Simulation summary

r2SCAN+rVV10 run on Ti2Ag3 in C2/m finished: volume = 16.9 Å³ per atom
PBEsol run on rhombohedral SrLa₂ZrO₆ in R-3 finished: elastic Debye temperature = 392.3 K
PBEsol run on half-Heusler TiRhSb in F-43m finished: bulk modulus = 157 GPa
r2SCAN run on orthorhombic La₂AgAu in Amm2 finished: formation energy = -0.58 eV per atom
r2SCAN run on tetragonal In₂S₂Se in I4₁md finished: static dielectric constant = 7.5
r2SCAN-L run on tetragonal W₅Mo in P4/mmm finished: density of states within about 0.2 eV of the Fermi level = 0.470 states/eV per atom
PET-MAD-S 1.6 (machine-learned potential) run on ZnCdHg2S4 in I-4 finished: bulk modulus = 60 GPa
r2SCAN run on rhombohedral Lu₆CoO₁₂ in R-3 finished: density = 9.294 g/cm³, mean distance to the nearest neighbour = 2.042 Å, lattice constant a = 9.442 Å, lattice constant c = 9.030 Å, mean distance from the Lu site to its 7 nearest neighbours = 2.262 Å
r2SCAN+rVV10 run on monoclinic ScIn₂SbTe₆ in Pm finished: formation energy = -0.58 eV per atom
r2SCAN run on rhombohedral LaCuSeTe in R-3m finished: lowest optical phonon at the zone centre (negative if imaginary) = 27.83 cm⁻¹
LDA run on trigonal BaTa₂S₆ in P-31m finished: lowest optical phonon at the zone centre (negative if imaginary) = -55.79 cm⁻¹
r2SCAN run on trigonal calcium nitride (Ca₃N₂) in P-3m1 finished: theoretical band gap = 2.24 eV [experimental value: Ca3N2 (α, anti-bixbyite, Ia-3): band gap = 1.55 eV]
DD-r2SCANH run on monoclinic TeSe₂ in C2 finished: theoretical smallest direct gap = 1.174 eV
HSE06 run on NiAs-type beryllium telluride finished: density of states within about 0.2 eV of the Fermi level = 0.095 states/eV per atom
r2SCAN run on orthorhombic magnesium niobate (MgNb₂O₆) in Amm2 (remark: doubtful) finished: mean electron effective mass = 1.84 electron masses
mBEEF run on tetragonal tantalum diarsenide (TaAs₂) in P4/nmm finished: formation energy = -0.23 eV per atom
PET-OMat-S (machine-learned potential) run on orthorhombic WMo₂ in Cmme finished: formation energy = 0.00 eV per atom
r2SCAN run on rhombohedral TlTaF₆ in R-3m (remark: doubtful: two programs disagree under PBEsol) finished: lattice constant c = 7.803 Å
rMGGAC run on monoclinic Li₂Al₂Se₃Te in C2 finished: theoretical smallest direct gap = 3.626 eV
r2SCAN run on cubic LiNbIrIn in F-43m finished: theoretical smallest direct gap = 1.292 eV
r2SCAN run on monoclinic Sn₂SiGe₄C in Cm finished: volume = 21.8 Å³ per atom
HSE06 run on monoclinic Al₃SbS₄Se₂ in Cm finished: mean distance from the Sb site to its 4 nearest neighbours = 2.661 Å
r2SCAN0 run on rhombohedral Zn₃In₂O₆ in R3m, (0001)-plane biaxial strain: +1.5% finished: theoretical smallest direct gap = 3.284 eV, energy relative to the unstrained cell = 5.539 meV/atom, mean in-plane stress, positive in tension = 4.605 GPa [experimental value: unstrained Zn3In2O6 (lamellar, wurtzite-type ZnO slabs interspersed with InO3 lamella, R-3m): band gap = 2.6 eV]
optB88-vdW run on L12 TaRh₃ in Pm-3m finished: volume = 14.7 Å³ per atom [experimental value: volume = 14.38 Å³/atom (diffraction)]
HSE06 run on monoclinic Cu₂SnSTeSe in P2₁ finished: volume = 24.2 Å³ per atom
r2SCAN run on theta-alumina finished: shortest distance from O to its first shell of neighbours = 1.754 Å, longest distance from O to its first shell of neighbours = 1.997 Å
r2SCAN run on tetragonal MgLaSn in I4/mmm finished: lowest optical phonon at the zone centre (negative if imaginary) = 65.49 cm⁻¹
HSE06 run on La3SbTe2 in Immm finished: volume = 34.1 Å³ per atom
r2SCAN+rVV10 run on trigonal GaAl₃N₃As in P3m1 finished: density = 4.077 g/cm³, mean distance to the nearest neighbour = 1.965 Å, lattice constant a = 3.050 Å, lattice constant c = 13.53 Å, mean distance from the As site to its 7 nearest neighbours = 2.976 Å
vdW-DF-cx run on Ti2ZrS4Se2 in P3m1, on the lattice of Hf2ZrS4Se2 finished: theoretical smallest direct gap = 0.190 eV
SevenNet-0 (machine-learned potential) run on tetragonal NaBaAgGeSe₄ in I-4 finished: bulk modulus = 29 GPa
GFN1-xTB (tight binding) run on Sn2GeSi9 in P3m1 finished: lowest optical phonon at the zone centre (negative if imaginary) = 31.90 cm⁻¹